PBE run on CsSnClI2 in No. 47, uniaxial [010] strain of -0.5% finished: theoretical direct gap E_g,dir = 1.782 eV
AM05 run on MoSeTe, atomically thin sheet, biaxial strain ε_∥ = +2.4% finished: theoretical direct gap E_g,dir = 1.153 eV
r2SCAN run on KBiTi2O6 in P4/mmm, on the lattice of KBiHf2O6 (remark: doubtful) finished: m_h* (harmonic average over directions) = 1.687 m_e
PBEsol run on Sn2GeSi7 in No. 44 finished: lowest zone-center optical phonon frequency (negative if imaginary) = 53.56 cm^-1
LAK run on WSi2 in No. 225 (remark: doubtful) finished: average v_F = 5.446 10⁵ m/s
PET-OMAD-S (machine-learned potential) run on Ca3Pb in No. 221, uniaxial [001] strain of +1.6% finished: energy difference ΔE with respect to the unstrained lattice = 1.114 meV per atom, σ (uniaxial, tension positive) = 0.719 GPa
LDA run on Cu2PbGeS4 in No. 82, biaxial ε_∥ = -2.4%, (001) plane finished: theoretical band gap = 0.56 eV [measured: unstrained Cu2PbGeS4 (trigonal): band gap 1.55 eV]
r2SCAN run on NiFe in No. 166 (remark: doubtful: it includes the strain energy of another functional's geometry) finished: relative energy E_rel (reference: P4mm structure) = 69.67 meV per atom
PBE run on Cd8S4Se3Te in Pm, +2% uniaxial strain along [001] finished: energy difference ΔE with respect to the unstrained lattice = 1.984 meV per atom, σ (uniaxial, tension positive) = 1.127 GPa
SevenNet-0 (machine-learned potential) run on CuAu-ordered InGaSb2 in No. 115 finished: stiffness matrix element C44 = 15.93 GPa, VRH Poisson's ratio = 0.342, calculated Vickers hardness (empirical relation) = 1.968 GPa, longitudinal wave speed c_L in a polycrystal = 3.186 km/s, transverse acoustic velocity v_T in polycrystalline form = 1.562 km/s, Debye temperature from elastic constants = 162.4 K
HSE06 run on cubic perovskite CsCdCl3 finished: theoretical band gap = 3.13 eV [measured: CsCdCl3 (P63/mmc): optical gap 4.75 eV (optical absorption)]
r2SCAN run on MgGeN2 in No. 160, biaxial ε_∥ = -1.6%, (0001) plane finished: lowest zone-center optical phonon frequency (negative if imaginary) = 154.5 cm^-1
PBEsol run on Co4HfZrSi4 in No. 65, [010]–[100] shear strain: +1.8% finished: theoretical band gap = 0.00 eV
PBE run on ZrCS in C2/m, -1% biaxial strain in the (001) plane finished: atomic volume = 14.9 A^3/atom
PBE run on MgZrN2 in Ima2 (remark: doubtful) finished: m_h* (harmonic average over directions) = 1.148 m_e
WC run on Cd2MgS3 in No. 156, biaxial ε_∥ = +3.6%, (0001) plane finished: m_h* (harmonic average over directions) = 0.408 m_e
vdW-DF-cx run on La4N2S3 in No. 58 finished: m_h* (harmonic average over directions) = 1.148 m_e
PBEsol run on CsAuBr2Cl in Cm finished: shortest Cs–neighbor distance in the first coordination shell = 3.774 angstrom, distance from cesium to the furthest atom in its first coordination sphere = 3.880 angstrom
LDA run on Ba2ZrPbO6 in No. 87, biaxial ε_∥ = +1.6%, (001) plane finished: electron effective mass m* = 0.38 m_e
PBE run on TiGeS2Se2, sheet, on the lattice of SnGeS2Se2 finished: average nearest-neighbour interatomic distance = 2.509 angstrom, thickness between the outermost atoms = 3.066 angstrom, ⟨d_NN⟩ (Ti site, 6-fold coordination) = 2.552 angstrom
MACE-MPA-0 (machine-learned potential) run on rock salt ZrN in No. 225 finished: atomic volume = 12.2 A^3/atom [measured: volume 11.99 Å³/atom (diffraction)]
GFN1-xTB (tight binding) run on GaB3N2As2 in No. 156 finished: atomic volume = 11.3 A^3/atom
PBE0 run on 2H-WTe2 in P63/mmc finished: theoretical band gap = 1.87 eV [measured: WTe2 (Pmn21): band gap 0.07 eV (nanostructure, 1 layer, micro-focus laser ARPES at 30-40 K)]
LDA run on Mn2Fe5 in No. 166 (remark: doubtful) finished: DOS within ~0.2 eV of E_F = 1.720 states/eV per atom
SCAN run on PdNiSi2 in No. 31 (remark: doubtful: it includes the strain energy of another functional's geometry) finished: ΔH_f = -0.50 eV per atom
PBE run on Ti3W2Al11 in No. 99, uniaxial [110] strain of -0.8% finished: DOS within ~0.4 eV of E_F = 0.395 states/eV per atom
PBE run on HfNb3O8 in No. 115, at a pressure of 12 GPa finished: lattice constant a = 3.978 angstrom, c-axis lattice parameter = 9.044 angstrom, calculated density = 6.791 g/cm3, average nearest-neighbour interatomic distance = 2.004 angstrom, ⟨d_NN⟩ (Nb site, 6-fold coordination) = 2.028 angstrom
HSE03 run on MgCd4O5 in No. 8, uniaxial [010] strain of -1% (remark: doubtful: it includes the strain energy of another functional's geometry) finished: energy difference ΔE with respect to the unstrained lattice = 0.606 meV per atom
r2SCAN run on InGaY2N4 in No. 111 finished: atomic volume = 15.7 A^3/atom
PBE run on Ba2CoS2Br2 in I4/mmm, spins alternating (001) planes finished: DOS within ~0.4 eV of E_F = 0.447 states/eV per atom, largest single-site spin moment (m_max) = 2.045 μB, energy relative to the ferromagnetically initialized state = -36.97 meV per Co atom
r2SCAN run on Co in No. 225, biaxial ε_∥ = -1.2%, (001) plane finished: net spin moment = 1.84 μB per atom [measured: unstrained Co (fcc, Fm-3m): saturation moment per atom 1.7 μB (approximate value)]
SevenNet-l3i5 (machine-learned potential) run on CoCu in No. 65 finished: atomic volume = 11.3 A^3/atom